Calculated properties

According to LDA, vanadium diboride (VB2) in P63/mmc (remark: doubtful: it includes the strain energy of another functional's geometry) has a formation energy per atom of -0.69 eV/atom. Experimentally, VB2 (hexagonal, P6/mmm) has a formation enthalpy of -203.9 kJ/mol. According to GGA-PBEsol, ruthenium metal (Ru) has a volume per atom of 13.3 Å3/atom. In the lab, Ru (P63/mmc) shows a volume of 13.57 Å³/atom (diffraction). At the PET-OMAD-S (machine-learned potential) level, ZrMoSiGe in P4/mmm (remark: without LO-TO splitting) shows a maximum zone-center phonon frequency (no LO-TO splitting) of 323 cm⁻¹. According to PET-OMat-S (machine-learned potential), PbSi4C5 in I-4m2 has a formation energy per atom of 0.19 eV/atom. According to GGA-PBE, Zr4CN3 in Pm-3m (-1.2% biaxial strain parallel to (001)) has a density of states N(E) averaged over approximately EF ± 0.2 eV of 0.284 states/eV per atom. According to GGA-PBE, ScBN2 in P4/mmm has a B0 of 201 GPa. At the SevenNet-l3i5 (machine-learned potential) level, Cu6AuSn in P4/mmm shows a lowest ω_opt(Γ) (< 0 if imaginary) of 75.21 cm⁻¹. According to SevenNet-l3i5 (machine-learned potential), ScGa2AlO6 in R3 (R3-type order, 50% pairs of dissimilar atoms) has a relative energy taking the R3 atomic ordering with 46% unlike-species pairs as zero of -4.065 meV per atom. At the SevenNet-l3i5 (machine-learned potential) level, Sc2InAl2N5 in Immm (at 4.5 GPa) shows a volume per atom of 10.6 Å3/atom. According to GGA-PBE, Fe20B6Sn3 in Fm-3m has a formation energy per atom of -0.15 eV/atom. At the HSE03 level, lanthanum(III) sulfide (La2S3) in Pnma (+1% biaxial strain parallel to (001)) shows a calculated Eg of 1.42 eV. In experiments on unstrained La2S3 (phase not stated), the band gap is 2.8 eV. According to MACE-MPA-0 (machine-learned potential), AuSiAs in F-43m (remark: without LO-TO splitting) has a maximum zone-center phonon frequency (no LO-TO splitting) of 154 cm⁻¹. According to SevenNet-0 (machine-learned potential), ordered ScGa0.5Al0.5O3 in R3 (remark: without LO-TO splitting) has a maximum zone-center phonon frequency (no LO-TO splitting) of 656 cm⁻¹. According to MEAM (force field), CoNi3 in P63/mmc has a volume per atom of 11.0 Å3/atom. According to GGA-PBE, CoRu in Pmm2 (remark: doubtful: it includes the strain energy of another functional's geometry) has a formation energy per atom of 0.16 eV/atom. According to GGA-PBEsol, FeGeSi in Ima2 (spins alternating (001) planes) has a net spin moment of 0.00 μB/atom. According to GGA-PBEsol, ordered Cd0.5Zn0.5WO4 in P2 has a mean bond length between the Cd site and its 6 nearest neighbours of 2.248 Å. At the GGA-PBEsol level, Ti2CdPb in Pmmm (+0.75% biaxial strain in the (001) plane) shows a volume per atom of 19.1 Å3/atom. At the GGA-PBE level, Ca2SmFe6Zn9 in P6/mmm shows a volume per atom of 16.7 Å3/atom. According to LDA, ordered Ga0.5Al0.5P in R3m (-4.5% biaxial strain parallel to (0001)) has a volume per atom of 18.9 Å3/atom. At the GGA-PBE level, Ba2SnTiO6 in Pmm2 (at 3 GPa) shows a volume per atom of 13.6 Å3/atom. According to GGA-PBEsol, InI in Cmcm (-0.8% uniaxial strain along [010]) has a calculated direct band gap of 0.925 eV. According to SCAN, wurtzite HgTe in P63mc has a volume per atom of 34.2 Å3/atom. When HgTe (F-43m) is measured, the volume is 33.85 Å³/atom (diffraction). According to r²SCAN, Si3As3N in P63/m (+1.5% biaxial strain in the (0001) plane) has a cell length a of 9.394 Å, a lattice parameter c of 3.785 Å, a crystallographic density Dx of 3.709 g/cc, a ⟨dNN⟩ of 2.018 Å, a shortest bond length from As to its first coordination sphere of 2.364 Å and a longest center-to-vertex distance in the As coordination polyhedron of 2.410 Å.